Computed values

PET-OMat-S (machine-learned potential) gives Sn5Zn3S7Se (space group P3m1) an energy of formation of -0.46 eV/atom.

CHGNet 0.3.0+D3(BJ) (machine-learned potential) gives Hf₂ZrTiO₈ (space group I4̄) a volume of 11.0 Å³/atom.

PBEsol predicts that YAlO₃ (space group I4/mcm) has a density of 5.449 g/cm³, a mean distance to the nearest neighbour of 1.961 Å, a lattice constant a of 5.188 Å, a lattice constant c of 7.421 Å and a shortest distance from Al to another atom of 1.855 Å. Experiment gives YAlO3 (perovskite, Pnma) a density of 5.35 g/cm³ (from unit-cell volume).

r²SCAN gives AuPb4 (space group Ccce) (+1.8% shear strain between [100] and [001]) a density of states within about 0.2 eV of the Fermi level of 0.475 states/eV per atom.

PBE predicts that Li₆NCl₃ (space group I4/m) (on the lattice of Li6NBr3) has a mean distance to the nearest neighbour of 2.160 Å and a mean distance from the Cl site to its first shell of neighbours of 2.714 Å.

PBE predicts that L10 NiFe (space group P4/mmm) (started as P4/mmm) has a density of 8.412 g/cm³, a mean distance to the nearest neighbour of 2.514 Å, a lattice constant a of 2.514 Å, a lattice constant c of 3.576 Å and a shortest distance from Ni to another atom of 2.514 Å. Experimentally, it has a = 2.533, c = 3.582 Å (tetrataenite, tetraauricupride type, primitive tetragonal cell, Z=1). Experimentally, NiFe (tetrataenite, P4/mmm) has a density of 8.28 g/cm³.

PBEsol gives face-centered cubic Ag a density of 10.79 g/cm³, a mean distance to the nearest neighbour of 2.864 Å, a lattice constant a of 4.050 Å and a mean distance from the Ag site to its 12 nearest neighbours of 2.864 Å. When it is measured, the density is 10.5 g/cm³ (bulk) and a = 4.08 Å.

MACE-MPA-0 (machine-learned potential) gives Ni₂SnBi (space group P6̄m2) a lowest optical phonon at the zone centre (negative if imaginary) of 106.7 cm⁻¹.

LDA gives a nanosheet of VS₂ (-1.2% biaxial strain in its plane) (remark: doubtful) a net moment of 0.00 μB/atom.

PBE predicts that Ca₇Mn₄Ga₄Sn₉ (space group P4/m) has a lattice constant a of 11.11 Å and a lattice constant c of 4.736 Å.

PBE0@PBE gives MgS (space group P6₃mc) a calculated band gap of 5.20 eV.

PET-OMAD-S (machine-learned potential) predicts that Ta₅NbN₆ (space group P6̄) (-2.4% uniaxial strain along [11-20]) has an energy relative to the unstrained cell of 7.732 meV/atom and a uniaxial stress, positive in tension of -8.982 GPa.

AM05 gives LiPb₂O₆I (space group Fm3̄m) (-1.5% biaxial strain in the (111) plane) a calculated smallest direct gap of 2.094 eV.

r²SCAN predicts that HfTiO₄ (space group P2₁/c) has a calculated band gap of 2.55 eV. When HfTiO4 (orthorhombic, Pbcn) is measured, the optical gap is 3.42 eV (film, annealed, indirect allowed transition, XPS Hf:Ti 0.38:0.62, optical absorption).

PBEsol gives cubic CaZrO₃ (at 2.5 GPa) (remark: doubtful) a density of 4.381 g/cm³. Measurements on CaZrO3 (perovskite type, Pnma) at ambient pressure find a density of 4.621 g/cm³ (X-ray cell volume).

r²SCAN gives Zr₃Mo₂Si₃ (space group P6₃/mcm) a density of 6.715 g/cm³, a mean distance to the nearest neighbour of 2.680 Å, a lattice constant a of 7.729 Å, a lattice constant c of 5.257 Å and a mean distance from the Mo site to its 8 nearest neighbours of 2.686 Å.

LDA predicts that diopside (CaMgSi₂O₆) (+1% biaxial strain in the (001) plane) (remark: doubtful) has a hole mass (harmonic mean over directions) of 1.917 m_e.

PBE gives TiWO₅ (space group Pmc2₁) a mean electron mass of 0.95 m_e.

PBEsol predicts that rock-salt TiC (space group Fm-3m) has an energy of formation of -0.91 eV/atom. Measurements on it find a formation enthalpy of -183.8 kJ/mol (NaCl type).

PBE+D3(BJ) gives Mg₃ZnO₄ (space group R3̄m) (+0.5% uniaxial strain along [0001]) an energy relative to the unstrained cell of 0.189 meV/atom and a uniaxial stress, positive in tension of 1.524 GPa.

MACE-MPA-0 (machine-learned potential) predicts that RuCo₃Si₈ (space group Cmmm) (remark: without LO-TO splitting) has a top optical phonon of 359 cm-1.

MEAM (force field) predicts that 4H-SiC (started as P63mc (form 2)) has a volume of 10.4 Å³/atom. In experiments on SiC (R3m), the volume is 10.33 Å³/atom (diffraction).

revPBE predicts that CoSe (space group P6₃/mmc) has a density of states within about 0.2 eV of the Fermi level of 1.022 states/eV per atom and a mean Fermi velocity of 3.185 10⁵ m/s.

HSE06@PBE gives Li₂H₂SeO₅ (space group P2₁) (-2.4% uniaxial strain along [001]) a calculated smallest direct gap of 6.259 eV.

SevenNet-0 (machine-learned potential) predicts that CaRuO₃ (space group Cmcm) (remark: without LO-TO splitting) has a top optical phonon of 527 cm-1.

PW91 predicts that a nanosheet of PbSiCSn has a density of states within about 0.2 eV of the Fermi level of 0.251 states/eV per atom.

r2SCAN+rVV10 gives SrSc2HfO6 (space group Imm2) a mean electron mass of 1.39 m_e.

r2SCANh gives NaAgB₂H₈ (space group P3m1) a calculated smallest direct gap of 4.580 eV.

LDA gives BaSnO2 (space group P4mm) (-0.75% biaxial strain in the (001) plane) (remark: doubtful: it relaxed to a cell whose proportions differ from the given one's by over 8%) a volume of 17.3 Å³/atom.

PBEsol predicts that alpha-quartz GeO₂ (space group P3₂21) (remark: doubtful) has a Poisson's ratio (Hill average) of 0.227. Experiment gives GeO2 (amorphous, vitreous) a Poisson's ratio of 0.197 (298 K).

GW (G₀W₀@PBE) predicts that h-BN has a calculated smallest direct gap of 4.956 eV. In the lab, BN (hexagonal (layered), P63/mmc) shows a smallest direct gap of 6.42 eV (film, 300 K, photocurrent excitation spectroscopy).

GFN1-xTB (tight binding) gives GaAl₂PAs₂ (space group I4̄m2) (+1% biaxial strain in the (001) plane) a volume of 22.4 Å³/atom.